Simulation summary

HSEsol predicts that HgCd4STe4 (#160) has a calculated minimum direct band gap of 0.674 eV and a directional harmonic mean hole mass ⟨1/mh*⟩⁻¹ of 0.172 m0.
HISS gives potassium silver zirconium selenide (KAg3ZrSe4) (#215) (under uniaxial strain of +1.6% in the [110] direction) a calculated minimum direct band gap of 3.196 eV, a ΔE vs. the undeformed cell of 0.295 meV/atom and a uniaxial stress (tension positive) of 0.197 GPa.
Measurements on unstrained SiC (3C, F-43m) find a smallest direct gap of 6.0 eV (298 K). PBEsol gives silicon carbide (SiC) (#136) ((001) plane strained biaxially by -1.6%) a calculated minimum direct band gap of 2.317 eV.
r²SCAN0 predicts that GeSi7 (Cm) has a calculated minimum direct band gap of 2.255 eV.
HSE06 predicts that palladium selenite (PdSeO3) (#11) ((001) plane strained biaxially by -0.8%) has a calculated minimum direct band gap of 3.140 eV.
HSE06 gives YAgO2 (P63/mmc) (at 4 GPa) a calculated minimum direct band gap of 4.400 eV.
HSE06 gives Be4Si3CN8 (#5) (under uniaxial strain of -1.2% in the [001] direction) a calculated minimum direct band gap of 4.934 eV.
In experiments on unstrained Ga2Se3 (α, sphalerite, F-43m), the smallest direct gap is 2.1 eV. evGW0@r²SCAN predicts that gallium(III) selenide (Ga2Se3) (#109) ((001) plane strained biaxially by +2.4%) has a calculated minimum direct band gap of 3.296 eV.
TASK gives Y2ZnSnN4 (Pm) a calculated minimum direct band gap of 1.000 eV.
When Mg3CdTe4 (alloy, F-43m) is measured, the band gap is 2.8 eV (film). PBEsol predicts that magnesium cadmium telluride (Mg3CdTe4) (#215) (uniaxial ε_[111] = -1.5%, ε⊥ = 0) has a calculated minimum direct band gap of 1.793 eV.
MN15 gives Ga4P3Sb (#38) a calculated minimum direct band gap of 2.410 eV.
DSH predicts that scandium indium gallium nitride (Sc2InGaN4) (#10) has a calculated minimum direct band gap of 3.377 eV.
CAM-B3LYP+SOC gives Al3GaSb2Bi2 (#42) (under uniaxial strain of -1% in the [010] direction) a calculated minimum direct band gap of 2.409 eV, a ΔE vs. the undeformed cell of 0.845 meV/atom and a uniaxial stress (tension positive) of -0.896 GPa.
HSE06 predicts that full-Heusler TaFe2Ga has a calculated minimum direct band gap of 1.797 eV.
PBEsol gives zinc-blende SiGe (F-43m) (+2.4% biaxial strain in the (110) plane, other dimensions held) a calculated minimum direct band gap of 1.000 eV.
r2SCAN predicts that HfZrRh2As2 (R3m) has a calculated minimum direct band gap of 1.175 eV.
B3PW91 gives BSi2As (#122) ((001) plane strained biaxially by -0.75%) (remark: doubtful) a calculated minimum direct band gap of 1.093 eV.
HSE06 gives magnesium zinc sulfide (Mg2Zn3S5) (#160) (+3.38% [1-100]/[11-20] shear strain) a calculated minimum direct band gap of 3.428 eV, a ΔE vs. the undeformed cell of 2.092 meV/atom and a shearing stress (τ) of 0.943 GPa.
optB86b-vdW gives K2Sb2STe2Se (#1) a calculated minimum direct band gap of 1.106 eV.
MVS predicts that Rb3NaAuICl2 (#6) (+2.25% [100]/[010] shear strain) has a calculated minimum direct band gap of 3.118 eV.
revPBE0+SOC predicts that magnesium hafnium fluoride (MgHfF6) (#148) (in the unit cell of MgTiF6) has a calculated minimum direct band gap of 10.92 eV.
evGW0@r²SCAN predicts that Rb2SF4Cl2 (#87) has a calculated minimum direct band gap of 5.004 eV.
r²SCAN0 gives potassium barium molybdenum oxide (K2BaMo2O8) (#166) (under uniaxial strain of +2% in the [1-100] direction) a calculated minimum direct band gap of 7.197 eV.
HSE06 predicts that CsBiSTe (#160) has a calculated minimum direct band gap of 2.025 eV, an arithmetic mean of the Voigt and Reuss shear moduli of 16.56 GPa, a VRH Young's modulus of 42.24 GPa, a single-crystal elastic constant C11 of 54.43 GPa, a single-crystal elastic constant C12 of 18.78 GPa and a single-crystal elastic constant C13 of 19.95 GPa.
r²SCAN+D4+SOC gives Mg6SeTe5 (#146) ((10-10) plane strained biaxially by +3%) a calculated minimum direct band gap of 2.432 eV.
revTPSS predicts that Cu2SiS2Te (#44) (at 12 gigapascals) has a calculated minimum direct band gap of 0.985 eV.
HSE06 gives SrZnC2O6 (#148) (+1.5% (10-10) biaxial strain, out-of-plane dimension fixed) a calculated minimum direct band gap of 6.612 eV, a ΔE vs. the undeformed cell of 3.093 meV/atom and a mean biaxial stress (tension positive) of 2.712 GPa.
WC predicts that K3H2F (#164) has a calculated minimum direct band gap of 3.896 eV.
DD-RSH-CAM gives CsK2RbAu2P2 (#6) a calculated minimum direct band gap of 1.938 eV.
r²SCAN+D3(BJ) gives ZrSn2S2Se4 (P3m1) a calculated minimum direct band gap of 1.225 eV.
DD-RSH-CAM predicts that barium strontium hafnium oxide (BaSrHf2O6) (#146) (+1.5% [0001]/[11-20] shear strain) has a calculated minimum direct band gap of 7.604 eV.
TPSSh gives Mg4Cd2TeSe5 (#1) (under uniaxial strain of +1% in the [001] direction) a calculated minimum direct band gap of 2.544 eV.